{"formula": "AlB2-type YB2", "measured": "volume 11.98 Å³/atom (diffraction)", "xc": "r2SCAN meta-GGA", "volume [Å³/atom]": 12.2}
{"formula": "Cd3Sm4", "sg": "R-3", "xc": "r2SCAN meta-GGA", "volume [Å³/atom]": 28.1}
{"formula": "Al2BeSiN4", "sg": "I-42m", "xc": "r2SCAN meta-GGA", "volume [Å³/atom]": 9.4}
{"formula": "TlV2Te4", "sg": "C2/m", "xc": "r2SCAN+rVV10", "volume [Å³/atom]": 29.1}
{"formula": "hexagonal CoO", "measured": "CoO (Fm-3m): volume 9.71 Å³/atom (diffraction)", "xc": "r2SCAN+U+rVV10", "volume [Å³/atom]": 11.8}
{"formula": "2H-AlCuO2", "sg": "P63/mmc", "measured": "volume 9.99 Å³/atom (diffraction)", "xc": "r2SCAN+U", "volume [Å³/atom]": 9.9}
{"formula": "Cr3Al2CuS8", "sg": "R3m", "xc": "r2SCAN meta-GGA", "volume [Å³/atom]": 17.5}
{"formula": "pyrite-type SiP2", "measured": "volume 15.36 Å³/atom (diffraction)", "xc": "r2SCAN meta-GGA", "volume [Å³/atom]": 15.6}